- sanmartinite (zinc tungstate): HSE06 lattice constant a 4.697 Å, lattice constant b 5.748 Å, lattice constant c 4.909 Å, density 7.849 g/cm³, mean distance to the nearest neighbour 1.862 Å, β of the conventional cell 90.79 °; vs experiment: a = 4.698, b = 5.722, c = 4.928 Å (powder XRD, on the paper's own axes), density 7.87 g/cm³
- Ga6Se5S [P3m1], uniaxial strain ∥ [1-100]: +1.6%: r²SCAN+D3(BJ) lattice constant a 3.769 Å, lattice constant c 23.86 Å, density 4.830 g/cm³, mean distance to the nearest neighbour 2.430 Å, shortest distance from Ga to its first shell of neighbours 2.374 Å, longest distance from Ga to its first shell of neighbours 2.463 Å
- monoclinic strontium carbide: r2SCAN lattice constant a 7.049 Å, lattice constant b 4.459 Å, lattice constant c 7.718 Å, density 3.200 g/cm³, mean distance to the nearest neighbour 1.755 Å, β of the conventional cell 107.2 °; vs experiment: a = 7.045, b = 4.468, c = 7.684 Å (powder X-ray diffraction, on the paper's own axes); SrC2 (I4/mmm): density 3.26 g/cm³ (X-ray density)
- SnPb3F4Br4 [Cm], uniaxial strain ∥ [010]: -1.6%: rVV10 lattice constant a 12.25 Å, lattice constant b 8.870 Å, lattice constant c 6.656 Å, density 5.878 g/cm³, mean distance to the nearest neighbour 2.583 Å, shortest distance from Sn to its first shell of neighbours 2.232 Å
- Ag5In [P-62m]: r2SCAN lattice constant a 5.082 Å, lattice constant c 4.815 Å, density 10.09 g/cm³, mean distance to the nearest neighbour 2.929 Å
- Bi3SbSe2Te4 [R3m]: r²SCAN+D3(BJ) lattice constant a 4.284 Å, lattice constant c 60.83 Å, density 7.300 g/cm³, mean distance to the nearest neighbour 3.000 Å
- FePdPt2 [P4/mmm]: r2SCAN lattice constant a 3.886 Å, lattice constant c 3.865 Å, density 15.72 g/cm³, mean distance to the nearest neighbour 2.741 Å, shortest distance from Fe to its first shell of neighbours 2.741 Å, longest distance from Fe to its first shell of neighbours 2.748 Å
- AlSiTe3 [C2/m], +0.5% biaxial strain in the (001) plane: r²SCAN+rVV10 lattice constant a 6.890 Å, lattice constant b 11.94 Å, lattice constant c 7.520 Å, density 4.932 g/cm³, mean distance to the nearest neighbour 2.535 Å, shortest distance from Al to its first shell of neighbours 2.837 Å
- Li3Ga [Fm-3m], P = 3 GPa: r2SCAN lattice constant a 6.151 Å, density 2.584 g/cm³, mean distance to the nearest neighbour 2.663 Å, mean distance from the Ga site to its 8 nearest neighbours 2.663 Å
- TaW3 [Immm]: r2SCAN lattice constant a 3.196 Å, lattice constant b 4.516 Å, lattice constant c 9.049 Å, density 18.63 g/cm³, mean distance to the nearest neighbour 2.750 Å
- Al3As2Sb [P3m1], at 2 GPa: r2SCAN lattice constant a 4.081 Å, lattice constant c 20.23 Å, density 4.013 g/cm³, mean distance to the nearest neighbour 2.483 Å, shortest distance from Sb to its first shell of neighbours 2.572 Å, longest distance from Sb to its first shell of neighbours 2.644 Å
- LaPdGa [Imm2]: r2SCAN lattice constant a 4.522 Å, lattice constant b 7.475 Å, lattice constant c 7.803 Å, density 7.934 g/cm³, mean distance to the nearest neighbour 2.803 Å
- ordered Mg0.5Zn0.5S [I-42d], uniaxial strain ∥ [110]: +3%: HSE06 lattice constant a 5.641 Å, lattice constant c 10.82 Å, density 2.969 g/cm³, mean distance to the nearest neighbour 2.381 Å, shortest distance from S to its first shell of neighbours 2.359 Å, longest distance from S to its first shell of neighbours 2.463 Å
- GeSiC2 [P-6m2], at 1.5 GPa: r²SCAN+D3(BJ) lattice constant a 3.140 Å, lattice constant c 6.701 Å, density 3.619 g/cm³, mean distance to the nearest neighbour 1.813 Å, shortest distance from Ge to its first shell of neighbours 1.813 Å, longest distance from Ge to its first shell of neighbours 1.813 Å
- KNaC2 [Pmmn]: r2SCAN lattice constant a 4.322 Å, lattice constant b 5.361 Å, lattice constant c 6.886 Å, density 1.792 g/cm³, mean distance to the nearest neighbour 2.034 Å, mean distance from K to its 10 nearest neighbours 3.245 Å
- body-centered tetragonal indium, uniaxial strain ∥ [001]: -2%: r2SCAN lattice constant a 3.316 Å, lattice constant c 4.742 Å, density 7.314 g/cm³, mean distance to the nearest neighbour 3.316 Å, shortest distance from In to its first shell of neighbours 3.316 Å, longest distance from In to its first shell of neighbours 3.334 Å; vs experiment: unstrained In (A6, I4/mmm): a = 4.594 Å (293 K); unstrained In (face-centred tetragonal, I4/mmm): density 7.31 g/cm³ (293 K)
- La3ScS [Pm-3m]: r2SCAN lattice constant a 5.578 Å, density 4.724 g/cm³, mean distance to the nearest neighbour 3.020 Å, mean distance from S to its 6 nearest neighbours 2.789 Å
- Cs4ZnP2 [R-3m], (0001) plane strained biaxially by +1.6%: r2SCAN lattice constant a 6.274 Å, lattice constant c 27.30 Å, density 3.528 g/cm³, mean distance to the nearest neighbour 3.019 Å, shortest distance from Cs to its first shell of neighbours 3.513 Å, longest distance from Cs to its first shell of neighbours 3.816 Å
- ordered LaIn0.5Ga1.5Al2 [Amm2], uniaxial strain ∥ [001]: -1.6%: r2SCAN lattice constant a 6.231 Å, lattice constant b 6.192 Å, lattice constant c 11.00 Å, density 5.555 g/cm³, mean distance to the nearest neighbour 2.729 Å, shortest distance from In to its first shell of neighbours 2.663 Å
- Ta3Nb3As3Sb2P [C2], -1.5% biaxial strain in the (001) plane: r2SCAN lattice constant a 4.918 Å, lattice constant b 11.71 Å, lattice constant c 7.885 Å, density 10.14 g/cm³, mean distance to the nearest neighbour 2.592 Å, shortest distance from Nb to its first shell of neighbours 2.589 Å
- AgAlGeSe4 [I-4]: r2SCAN lattice constant a 5.852 Å, lattice constant c 10.41 Å, density 4.877 g/cm³, mean distance to the nearest neighbour 2.423 Å, mean distance from Se to its 3 nearest neighbours 2.482 Å
- GaAl2P3 [Imm2], uniaxial strain ∥ [100]: +2%: r2SCAN lattice constant a 3.943 Å, lattice constant b 11.59 Å, lattice constant c 5.412 Å, density 2.908 g/cm³, mean distance to the nearest neighbour 2.367 Å, shortest distance from Al to its first shell of neighbours 2.366 Å
- Zn3Al [P63/mmc]: r2SCAN lattice constant a 5.418 Å, lattice constant c 4.687 Å, density 6.218 g/cm³, mean distance to the nearest neighbour 2.703 Å
- TiCrN [P4/nmm]: r2SCAN lattice constant a 2.949 Å, lattice constant c 7.092 Å, density 6.131 g/cm³, mean distance to the nearest neighbour 2.011 Å, mean distance from N to its 6 nearest neighbours 2.076 Å
- CuIn2 [Fm-3m]: r2SCAN lattice constant a 6.300 Å, density 7.789 g/cm³, mean distance to the nearest neighbour 2.728 Å, mean distance from Cu to its 8 nearest neighbours 2.728 Å
- W2OF8 [C2/m]: r²SCAN+rVV10 (remark: doubtful: two programs disagree under rVV10) lattice constant a 5.877 Å
- InGa3P3Sb [R3m]: r2SCAN lattice constant a 4.026 Å, lattice constant c 40.28 Å, density 4.745 g/cm³, mean distance to the nearest neighbour 2.439 Å
- SrNbNO2 [I4cm], uniaxial strain ∥ [110]: +0.5%: HSE06 lattice constant a 5.574 Å, lattice constant c 8.613 Å, density 5.622 g/cm³, mean distance to the nearest neighbour 2.039 Å, shortest distance from Nb to its first shell of neighbours 1.805 Å, longest distance from Nb to its first shell of neighbours 2.028 Å
- CdInSbTe [R3m]: r2SCAN lattice constant a 4.631 Å, lattice constant c 22.80 Å, density 5.606 g/cm³, mean distance to the nearest neighbour 2.824 Å
- Zn2HgAsI3 [Pm], (010) plane strained biaxially by +0.8%: HSE06 lattice constant a 7.283 Å, lattice constant b 4.470 Å, lattice constant c 7.766 Å, density 5.169 g/cm³, mean distance to the nearest neighbour 2.566 Å, shortest distance from Hg to its first shell of neighbours 2.510 Å
- In2Ga2BAs5 [I-4m2], uniaxial strain ∥ [110]: +4.5%: r2SCAN lattice constant a 4.031 Å, lattice constant c 28.79 Å, density 5.367 g/cm³, mean distance to the nearest neighbour 2.434 Å, shortest distance from In to its first shell of neighbours 2.601 Å, longest distance from In to its first shell of neighbours 2.610 Å
- Ti3SSe5 [P3m1], at 2 GPa: r²SCAN+D3(BJ) lattice constant a 3.480 Å, lattice constant c 17.40 Å, density 5.189 g/cm³, mean distance to the nearest neighbour 2.503 Å, mean distance from the Ti site to its 6 nearest neighbours 2.511 Å